{"compound": "Cu3Sc5S4", "space_group": "R-3m", "method": "r2SCAN", "E_form [eV atom⁻¹]": -1.36}
{"compound": "BaGdTe2", "space_group": "P63/mmc", "method": "HSE06", "calculated electronic band gap [eV]": 0.00}
{"compound": "AgGa3As2Se2", "space_group": "P-4m2", "method": "HSE06", "calculated electronic band gap [eV]": 0.94}
{"compound": "FeMo3O6", "space_group": "Pc", "system": "start: HSE06", "method": "spin-polarised G0W0 from HSE06", "energy of the lowest unoccupied d state relative to the CBM (G0W0 on HSE06) [eV]": 0.00}
{"compound": "ReSi18N30H11", "space_group": "P1", "method": "HSE06", "calculated Eg^dir [eV]": 1.80}
{"compound": "Mg4Mo2O9", "space_group": "C2/c", "method": "a test of r²SCAN+U's magnetic order (no splitting calculated)", "remark": "not an altermagnet", "average altermagnetic spin splitting (HSE06) [eV]": 0.000}
{"compound": "MgAl2Se4", "space_group": "P-3m1", "method": "r²SCAN+rVV10", "E_form [eV atom⁻¹]": -1.13}
{"compound": "Na2Fe3Al3H18", "space_group": "C2", "method": "r2SCAN", "theoretical density [g/cm³]": 2.18, "energy relative to competing phases [meV/atom]": 37, "cohesive energy per atom [eV atom⁻¹]": 2.78}
{"compound": "V6Rh7Bi7", "space_group": "R3", "method": "LDA", "average volume per atom [A^3/atom]": 19.4}
{"compound": "Ti15Mo6Al7", "space_group": "R-3", "method": "PBEsol", "average volume per atom [A^3/atom]": 15.6}
{"compound": "YSiBO5", "space_group": "C2/c", "method": "a fit to the RPA's screening (on r²SCAN's bands)", "screening wavenumber [Å⁻¹]": 1.55}
{"compound": "SrMn3HfN5", "space_group": "Cmcm", "method": "HSE06", "average volume per atom [A^3/atom]": 12.9}
{"compound": "Cd6BeCoCr16S32", "space_group": "R3m", "method": "r2SCAN", "theoretical density [g/cm³]": 4.11, "energy relative to competing phases [meV/atom]": 8, "cohesive energy per atom [eV atom⁻¹]": 3.96}
{"compound": "Fe2IrPd", "space_group": "R-3m", "system": "(10-14) surface", "method": "r2SCAN", "surface formation energy [J m⁻²]": 1.92}
{"compound": "iron monoxide", "space_group": "C2/c", "lab value": "FeO (Fm-3m): ordered moment = 4.03 μB (for Fe, for the composition Fe₀.₉₉O, at 8 K, by neutron diffraction, on a powder)", "method": "r²SCAN+U", "largest atom-resolved magnetic moment [μB]": 3.39, "magnetic polarization J [T]": 0.00, "FM stabilisation energy against the most favourable competing order [meV per magnetic atom]": -54}
{"compound": "LaGaWO6", "space_group": "P21/c", "method": "r2SCAN", "average volume per atom [A^3/atom]": 12.9}